First-principles data

Crystal & Symmetry & Case & Functional & Remark & Result & measured \\
\hline
Pd2Ni6GeSi7 & Pm, monoclinic & -2.25% axial strain along [010] at fixed cross-section & GGA-PBEsol & - & mean distance to the nearest neighbour 2.294 Å; shortest distance from Ni to its first shell of neighbours 2.227 Å; longest distance from Ni to its first shell of neighbours 2.833 Å & - \\
Ni3Sn-type Ti3In & - & - & revPBE & doubtful & density of states within about 0.2 eV of the Fermi level 0.849 states/eV per atom & - \\
Bi2OSe2 & - & ultrathin sheet & GLLB-SC & - & calculated smallest direct gap 1.863 eV & - \\
TiC & P63mc & - & DFT-LDA & - & volume 11.2 Å³/atom & TiC (Fm-3m): volume = 10.13 Å³/atom (diffraction) \\
BaSrTi2O6 & Pm, monoclinic & - & rigid-ion Morse (force field) & doubtful & volume 12.4 Å³/atom & - \\
SrNbAsS6 & P312 & - & DFT-LDA & - & formation energy -0.83 eV/atom & - \\
Pb2CdSeTe2 & I4mm, tetragonal & - & r²SCAN+rVV10 & doubtful: it includes the strain energy of another functional's geometry & formation energy -0.50 eV/atom & - \\
MnSO4 & F-43m, cubic & 1.5 GPa & GGA-PBEsol & - & volume 20.8 Å³/atom & MnSO4 (Cmcm) at ambient pressure: volume = 12.09 Å³/atom (diffraction) \\
Ga2AlN3 & Imm2 & - & GGA-PBEsol & - & mean electron effective mass 0.21 m_e & - \\
Ti2V2Si3Ge & Pmm2 & - & PET-MAD-S 1.6 (machine-learned potential) & - & volume 14.2 Å³/atom & - \\
LiOH & P4/nmm, tetragonal & -1.6% uniaxial strain parallel to [110] & r²SCAN+D3(BJ) & - & static dielectric constant 6.5 & - \\
NiW2 & Fm-3m, cubic & - & r2SCAN meta-GGA & - & density of states within about 0.2 eV of the Fermi level 1.169 states/eV per atom; mean Fermi velocity 3.742 10⁵ m/s & - \\
TiN & - & constrained to the HfN lattice & r2SCAN meta-GGA & - & density of states within about 0.2 eV of the Fermi level 0.554 states/eV per atom; mean Fermi velocity 5.754 10⁵ m/s & - \\
CdZnF4 & I41/a & - & PET-OMat-S (machine-learned potential) & - & elastic constant C44 13.21 GPa; Poisson's ratio (Hill average) 0.409; longitudinal speed of sound in a polycrystal 4.174 km/s; transverse speed of sound in a polycrystal 1.638 km/s; elastic Debye temperature 233.9 K & - \\
Pt3In7 & Im-3m, cubic & - & GGA-PBEsol & doubtful: it includes the strain energy of another functional's geometry & formation energy -0.38 eV/atom & - \\
alpha-AlF3 & - & +2.25% shear, axes [1-100] and [11-20] & DFT-LDA & - & calculated band gap 8.06 eV & unstrained AlF3 (R-3c): band gap = 11.0 eV (approximate value) \\
sulvanite (Cu3VS4) & - & - & WC & - & volume 19.0 Å³/atom & volume = 19.59 Å³/atom (diffraction) \\
CaGa2 & R-3m, rhombohedral & constrained to the CaSi2 lattice & GGA-PBE & - & calculated band gap 0.00 eV & - \\
TaTe2 & - & ultrathin sheet & GGA-PBEsol & - & lowest optical phonon at the zone centre (negative if imaginary) 96.23 cm⁻¹ & - \\
NdLaTe6 & - & ultrathin sheet & DFT-LDA & - & largest spin moment on one atom 3.513 μB & - \\
rhombohedral BiAlO3 & - & -1% (0001) biaxial strain & GGA-PBEsol & - & volume 10.9 Å³/atom & - \\
InAlP2 & P-4m2 & - & GFN1-xTB (tight binding) & - & shear modulus (Hill average) 28.78 GPa; Young's modulus (Hill average) 75.88 GPa; elastic constant C11 116.1 GPa; elastic constant C12 39.90 GPa; elastic constant C13 56.08 GPa; elastic constant C33 90.25 GPa & - \\
Zr3TiO8 & Amm2 & - & r2SCAN meta-GGA & doubtful & mean electron effective mass 2.48 m_e & - \\
Li2NbSbO6 & R3, rhombohedral & - & HSE06@PBE & - & calculated smallest direct gap 4.754 eV & - \\
AuCuSn2 & Pmma, orthorhombic & -3% uniaxial strain parallel to [010] & GGA-PBE & - & lattice constant a 5.459 Å; lattice constant b 4.096 Å; lattice constant c 7.696 Å; density 9.610 g/cm³; mean distance to the nearest neighbour 2.720 Å; shortest distance from Au to its first shell of neighbours 2.729 Å & - \\
Cr2Te3 & P-31c, trigonal & +2% (0001) biaxial strain & GGA-PBEsol & - & calculated band gap 0.00 eV & - \\
L10 PtMn & - & input structure: Cmmm, pressure: 10 GPa & GGA-PBE & - & net magnetic moment 2.00 μB/atom & - \\
YSbI6 & R3, rhombohedral & - & PET-MAD-S 1.6+D3(BJ) (machine-learned potential) & - & formation energy -1.28 eV/atom & - \\
Ni2Pt3PdSi3 & Amm2 & - & MACE-MPA-0 (machine-learned potential) & - & lowest optical phonon at the zone centre (negative if imaginary) 26.10 cm⁻¹ & - \\
ZrOS & P213 & - & r2SCAN meta-GGA & - & volume 15.6 Å³/atom & volume = 15.40 Å³/atom (diffraction) \\
Li2InSn & Fm-3m, cubic & 8 GPa & AM05 & - & volume 16.5 Å³/atom & - \\
ScBiO3 & Cc, monoclinic & - & HSE03 & - & calculated band gap 3.58 eV & - \\